First-principles data

Calculations on cubic strontium chromium titanium oxide (Sr2CrTiO6) (Fm-3m) with r2SCAN+rVV10 (remark: doubtful: it includes the strain energy of another functional's geometry) yield a formation energy from the elements of -3.15 eV per atom.
With PET-OMat-S+D3(BJ) (machine-learned potential), we obtain for tetragonal ordered Mg0.25Zn0.75O (I-42m) (biaxial ε∥ = +3%, (100) plane) a lowest optical phonon frequency at Γ (imaginary shown as negative) of 122.1 cm^-1.
With GGA-PBEsol, we obtain for cubic lithium bismuth oxide (Li5BiO) (F-43m) (under 4 GPa pressure) a volume of 15.0 Å3/atom.
With vdW-DF, we obtain for trigonal cesium rhodium copper carbide (Cs4RhCuC4) (P-3m1) (biaxial ε∥ = +3%, (11-20) plane) (remark: doubtful) a me* of 0.59 m0.
Calculations on Ba2TiRuO6 (P4/mmm) (-3% biaxial strain in the (001) plane) with r²SCAN yield a net magnetization of 0.19 μB per atom.
Calculations on monoclinic ordered Ta1.5Nb0.5O5 (Pm) (biaxial ε∥ = +2%, (001) plane) with GGA-PBEsol yield a lattice parameter a of 3.957 Å, a b lattice parameter of 3.916 Å, a lattice constant c of 12.77 Å, a crystallographic density Dx of 6.679 g/cm3, a mean nearest-neighbour distance of 1.892 Å and a shortest bond length from Ta to its first coordination sphere of 1.844 Å.
With GGA-PBEsol, we obtain for 2H-GaSb (biaxial ε∥ = -1%, (10-10) plane) (remark: without LO-TO splitting) a top zone-centre optical mode of 226 cm^-1. When GaSb (F-43m) is measured, the highest zone-centre phonon is 226 cm⁻¹ (by Raman scattering, on a bulk sample).
Calculations on orthorhombic ordered SnS0.25Se0.75 (Pmm2) with r2SCAN+rVV10 yield a volume of 26.5 Å3/atom.
With LDA, we obtain for trigonal Cr3Ti3C2N4 (P3m1) a formation energy from the elements of -1.11 eV per atom.
Calculations on orthorhombic Ru5Ga3 intermetallic (Cmmm) (fixed Ni5Ga3 cell) with GGA-PBE yield a net magnetization of 0.08 μB per atom.
With GGA-PBEsol, we obtain for CuPt-type AgPt an electronic density of states near the Fermi level (within about 0.2 eV) of 0.395 states/eV per atom and a mean Fermi speed of 8.450 10⁵ m/s.
Calculations on hexagonal cesium magnesium chloride (CsMgCl3) (P6_3/mmc) with CHGNet 0.3.0 (machine-learned potential) yield a volume of 30.4 Å3/atom.
Calculations on tetragonal tantalum tungsten selenide (TaWSe8) (P422) with PET-OMat-S (machine-learned potential) yield a volume of 22.7 Å3/atom.
Calculations on monoclinic copper chromium oxide (CuCrO2) (C2/m) (under 20 GPa pressure) with PBE+U yield a highest spin moment of any atom of 2.264 μB. Experiment gives CuCrO2 (R-3m) at ambient pressure an ordered moment of 2.8 μB (single crystal, for Cr, 5 K, neutron diffraction).
Calculations on rhombohedral MoAsI (R3m) (under uniaxial strain of +1% in the [1-100] direction) with PBE+D3(BJ) yield a lattice parameter a of 3.428 Å, a lattice constant c of 19.01 Å, a crystallographic density Dx of 7.714 g/cm3, a mean nearest-neighbour distance of 2.621 Å, a shortest bond length from As to its first coordination sphere of 2.553 Å and a maximum distance from As to its first-shell neighbors of 2.559 Å.
Calculations on cubic LiCaHgAl intermetallic (F-43m) with GGA-PBEsol yield a crystallographic density Dx of 5.837 g/cm3, a mean nearest-neighbour distance of 2.938 Å, a lattice parameter a of 6.786 Å and an average distance from the Hg site to its 8 nearest neighbors of 2.938 Å.
With PET-MAD-S 1.6 (machine-learned potential), we obtain for hexagonal cadmium indium arsenide (Cd2InAs) (P6_3/mmc) (under 2 GPa pressure) a volume of 23.5 Å3/atom.
Calculations on orthorhombic nickel indium antimonide (Ni2InSb) (Immm) (under 8 GPa pressure) with RPBE yield a volume of 15.7 Å3/atom.
With GGA-PBEsol, we obtain for orthorhombic ordered Sn0.25Si0.75O2 (Cmmm) a me* of 0.35 m0.
Calculations on hexagonal ordered W0.25Mo0.75S2 (P-6m2) (biaxial ε∥ = +2%, (0001) plane) with PBE+D3(BJ) yield a lattice parameter a of 3.214 Å, a lattice constant c of 24.05 Å, a crystallographic density Dx of 5.622 g/cm3, a mean nearest-neighbour distance of 2.416 Å, a shortest bond length from Mo to its first coordination sphere of 2.414 Å and a maximum distance from Mo to its first-shell neighbors of 2.414 Å.
Calculations on ZnSiN2 (P3m1) (-1% uniaxial strain along [0001]) with HSE06@PBE yield a theoretical energy gap of 2.26 eV.
Calculations on trigonal indium scandium oxide (InScO3) (P3m1) (fixed LuScO3 cell) with LDA yield a me* of 0.34 m0.
With GGA-PBE, we obtain for rhombohedral platinum cobalt oxide (PtCoO2) (R-3m) (-2.25% biaxial (0001) strain at constant perpendicular cell length) a mean nearest-neighbour distance of 1.916 Å, a shortest bond length from Co to its first coordination sphere of 1.889 Å and a maximum distance from Co to its first-shell neighbors of 1.889 Å.
Calculations on Pb2SeTe (R-3m) with GGA-PBE yield a volume of 32.8 Å3/atom.
With GGA-PBE, we obtain for a sheet of AlOCl a theoretical energy gap of 5.99 eV.
With PET-OMAD-S (machine-learned potential), we obtain for rhombohedral PtAgIr3 intermetallic (R3m) a formation energy from the elements of 0.15 eV per atom.
With PW91, we obtain for InBN2 (R3m) a volume of 10.9 Å3/atom.
Calculations on AuAg2Sn (Pmm2) (+0.8% biaxial strain in the (010) plane) with GGA-PBEsol yield a lattice parameter a of 3.039 Å, a b lattice parameter of 9.279 Å, a lattice constant c of 5.378 Å, a crystallographic density Dx of 11.64 g/cm3, a mean nearest-neighbour distance of 2.868 Å and a shortest bond length from Au to its first coordination sphere of 2.832 Å.
Calculations on NaCa (P4/mmm) (on the lattice of SrCa) with GGA-PBEsol yield an electronic density of states near the Fermi level (within about 0.2 eV) of 0.828 states/eV per atom.
Calculations on trigonal Ta2GeC (P3m1) with GGA-PBE yield a volume of 17.2 Å3/atom.
With MACE-MPA-0 (machine-learned potential), we obtain for cubic FeCoMn2 intermetallic (F-43m) (+2% biaxial (111) strain at constant perpendicular cell length) an E_strain of 7.751 meV/atom and an average in-plane normal stress (+ tensile, − compressive) of 5.312 GPa.
Calculations on a sheet of lead tin oxide (PbSnO2) (uniaxial strain εxx = +1.5%, x ∥ shortest lattice vector) with r²SCAN yield an E_strain of 0.049 meV/atom and a uniaxial stress (tension positive) of 0.026 N/m.